Calculated properties

## BiAlO3 (P21/m)
GGA-PBEsol results
bulk modulus: 73 GPa

## InAl4P4As (R3m)
PET-OMat-S (machine-learned potential) results
remark: without LO-TO splitting
highest zone-center phonon: 448 cm-1

## KSnAs (P63mc)
WC results
hole mass (harmonic mean over directions): 0.312 m_e

## PbGe2Cl6 (C2/m), -3% uniaxial strain along [100]
HSE06 hybrid DFT results
theoretical band gap: 3.7 eV

## NbAu6Ag (C2/m)
SevenNet-l3i5 (machine-learned potential) results
bulk modulus: 140 GPa

## Ga4BN4As (R3m), fixed Al4BN4As cell
rev-vdW-DF2 results
density of states within about 0.2 eV of the Fermi level: 0.120 states/eV per atom

## Hf2Ti2SnS10 (C2/m)
r²SCAN+D3(BJ) results
volume: 21 Å³/atom

## Sr2Ir4CuSb3 (P-4m2)
GGA-PBEsol results
formation energy: -0.4 eV/atom

## RhGa2 (P4/mmm)
vdW-DF3-opt2 results
theoretical band gap: 0.0 eV

## C2N2Se3 (Pnma), on the lattice of C2N2S3
SevenNet-l3i5+D3(BJ) (machine-learned potential) results
remark: doubtful: it relaxed to a cell whose proportions differ from the given one's by over 8%
bulk modulus: 26 GPa

## Zr2FeAs2 (P63/mmc)
r2SCAN meta-GGA results
density of states within about 0.2 eV of the Fermi level: 0.451 states/eV per atom

## MgCd2ZnTe4 (R3m), R3m order with 40% unlike pairs
r2SCAN meta-GGA results
volume: 33 Å³/atom

## Ta3W2Mo3 (Imm2)
PET-OMat-S (machine-learned potential) results
volume: 17 Å³/atom

## Hf2VS2Se4 (Cm)
rev-vdW-DF2 results
mean distance from the V site to its 6 nearest neighbours: 2.486 Å

## YMn2SnSi (I4mm), under uniaxial strain of +2% in the [110] direction
GGA-PBEsol results
theoretical band gap: 0.0 eV

## potassium hexachlorocadmate (R-3c), ε_biax = +3% in the (0001) plane
GGA-PBEsol results
volume: 29 Å³/atom
measured: unstrained K4CdCl6 (R-3c): volume = 27.64 Å³/atom (diffraction)

## Co3Si (Pm-3m), FM
HSE06 hybrid DFT results
density of states within about 0.4 eV of the Fermi level: 0.285 states/eV per atom
spin polarisation near the Fermi level: -14.10 %
largest spin moment on one atom: 1.752 μB

## MnCo5Tl6 (Cmmm), +2% biaxial strain in the (001) plane, other dimensions held
HSE06 hybrid DFT results
magnetic moment: 1.2 μB/atom

## CTe2 (Cmce), at 4 GPa
r²SCAN+D3(BJ) results
theoretical band gap: 0.0 eV

## Ba6MoW3O18 (R3)
r2SCAN meta-GGA results
volume: 15 Å³/atom

## W3Sn (Pm-3n)
r²SCAN+rVV10 results
volume: 17 Å³/atom

## HfZrTi2Ni2Ru2 (P-4m2)
GGA-PBEsol results
formation energy: -0.5 eV/atom

## CuNiO2 (I4122)
GGA-PBEsol results
volume: 10 Å³/atom

## RuRhP (F-43m)
r2SCAN meta-GGA results
density: 9.317 g/cm³
mean distance to the nearest neighbour: 2.387 Å
lattice constant a: 5.512 Å
mean distance from the Rh site to its 4 nearest neighbours: 2.387 Å